Simulation summary

Task: estimate the DFT-r2SCAN result for tetragonal MgBe4S5 (space group I-4, tetragonal).
Answer: average volume per atom 15.9 Å^3/atom

Q: What does DFT-r2SCAN give for NpMnB4 (space group Cmmm)?
A: The maximum local moment m_max is 2.87 Bohr magnetons, the J_s is 0.00 T, the abs(P(E_F)) is 0.0 % and the min(E_non-FM) − E_FM is -17 meV per magnetic atom.

Task: estimate the r2SCANh result for wadeite-type K2TiSi3O9.
Answer: calculated bandgap energy 4.85 eV

Q: What does DFT-r2SCAN give for cubic YHfFe4 (space group F-43m, cubic)?
A: The calculated bandgap energy is 0.00 eV.

Q: What does rev-vdW-DF2 give for Si2BrF7 (space group P1)?
A: The net spin moment is 0.00 Bohr magnetons per atom.

Task: estimate the r2SCAN+rVV10 result for monoclinic Mg2Al2SbN5 (space group P2_1, monoclinic).
Answer: crystal density 4.07 g/cm³, signed distance to the hull of all other phases (positive above) 18 meV per atom and cohesive energy 4.81 eV per atom

Q: What does DFT-PBE give for LuAlO3 (space group R-3c)?
A: The net spin moment is 0.00 Bohr magnetons per atom.

Q: What does DFT-r2SCAN give for tetragonal LaFeNi8Zn4 (space group I4/mcm, tetragonal)?
A: The average volume per atom is 13.3 Å^3/atom.

Q: What does DFT-HSE06 give for cubic LiTl2LuF6 (space group Fm-3m, cubic)?
A: The calculated bandgap energy is 5.61 eV.

Task: estimate the DFT-r2SCAN result for orthorhombic Rh2B (space group Pnnm, orthorhombic).
Answer: calculated bandgap energy 0.00 eV

Task: estimate the DFT-r2SCAN result for orthorhombic CrGe3O8 (space group Cmmm, orthorhombic).
Answer: maximum local moment m_max 1.70 Bohr magnetons, J_s 0.00 T and min(E_non-FM) − E_FM -7 meV per magnetic atom

Task: estimate the r2SCAN+rVV10 result for monoclinic Na2PdAs2 (space group P2_1/c, monoclinic).
Answer: average volume per atom 19.8 Å^3/atom

Task: estimate the DFT-r2SCAN result for tetragonal Ba3Cu2Ag4Ge6 (space group I4/mmm, tetragonal).
Answer: net spin moment 0.00 Bohr magnetons per atom

Q: What does r2SCAN+U+rVV10 give for monoclinic MnWBr5 (space group C2/m, monoclinic)?
A: The maximum local moment m_max is 4.44 Bohr magnetons, the J_s is 0.00 T and the min(E_non-FM) − E_FM is -191 meV per magnetic atom.

Task: estimate the DFT-r2SCAN result for monoclinic BaSrBe4P4 (space group C2/m, monoclinic).
Answer: net spin moment 0.00 Bohr magnetons per atom

Q: What does r2SCAN+U give for monoclinic CoMn3O8 (space group Pm, monoclinic)?
A: The formation energy is -1.58 eV per atom.

Q: What does DFT-r2SCAN give for rhombohedral CsCeS2 (space group R-3m, rhombohedral)?
A: The net spin moment is 0.25 Bohr magnetons per atom.

Q: What does r2SCAN+rVV10 give for cubic RbSbBr6 (space group F-43m, cubic)?
A: The crystal density is 3.91 g/cm³, the signed distance to the hull of all other phases (positive above) is 30 meV per atom and the cohesive energy is 2.44 eV per atom.

Q: What does DFT-r2SCAN give for bismuthinite (Bi2S3)?
A: The calculated min. direct gap is 1.72 eV.
In the lab, Bi2S3 (Pnma) shows a smallest direct gap of 1.7 eV (electrodeposited film).

Task: estimate the DFT-r2SCAN result for monoclinic LiYSi2O6 (space group C2/c, monoclinic).
Answer: net spin moment 0.00 Bohr magnetons per atom

Task: estimate the DFT-r2SCAN result for monoclinic CaTcSiO5 (space group C2/c, monoclinic).
Answer: maximum local moment m_max 1.49 Bohr magnetons, J_s 0.00 T and min(E_non-FM) − E_FM -172 meV per magnetic atom

Task: estimate the DFT-r2SCAN result for beta-MgAgSb.
Answer: average volume per atom 22.2 Å^3/atom
When MgAgSb (I-4c2) is measured, the volume is 22.27 Å³/atom (diffraction).

Q: What does DFT-r2SCAN give for cubic Ra2YAuO6 (space group Fm-3m, cubic)?
A: The net spin moment is 0.00 Bohr magnetons per atom.

Task: estimate the DFT-r2SCAN result for rhombohedral PdGeF6 (space group R-3, rhombohedral).
Answer: average volume per atom 12.5 Å^3/atom

Task: estimate the DFT-r2SCAN result for tetragonal TiAl2Ge (space group I4/mmm, tetragonal).
Answer: crystal density 4.67 g/cm³, signed distance to the hull of all other phases (positive above) 25 meV per atom, cohesive energy 4.32 eV per atom and density of states at the Fermi level 0.44 per eV per atom

Q: What does DFT-r2SCAN give for Ti4NbMoAl2 (space group I4/mmm)?
A: The bulk modulus is 144 GPa.

Q: What does DFT-r2SCAN give for orthorhombic K2S3 (space group Cmc2_1, orthorhombic)?
A: The net spin moment is 0.00 Bohr magnetons per atom.

Task: estimate the r2SCAN+D4 result for monoclinic C2NS2Cl3 (space group P2_1, monoclinic).
Answer: net spin moment 0.00 Bohr magnetons per atom

Task: estimate the DFT-r2SCAN result for H4Si6CO12 (space group R-3m).
Answer: calculated bandgap energy 6.52 eV

Q: What does DFT-r2SCAN give for tetragonal BaPbV2O6 (space group I4mm, tetragonal)?
A: The maximum local moment m_max is 0.69 Bohr magnetons, the J_s is 0.00 T and the min(E_non-FM) − E_FM is -31 meV per magnetic atom.

Q: What does r2SCAN+rVV10 give for monoclinic Y4Mn5Ga3 (space group C2/m, monoclinic) (remark: the magnetic order is undecided)?
A: The maximum local moment m_max is 3.84 Bohr magnetons, the J_s is 0.00 T, the abs(P(E_F)) is 0.0 % and the min(E_non-FM) − E_FM is -80 meV per magnetic atom.

Task: estimate the r2SCAN+U result for triclinic TiCl3 (space group P-1, triclinic).
Answer: average volume per atom 25.7 Å^3/atom
Experiment gives TiCl3 (R-3) a volume of 24.04 Å³/atom (diffraction).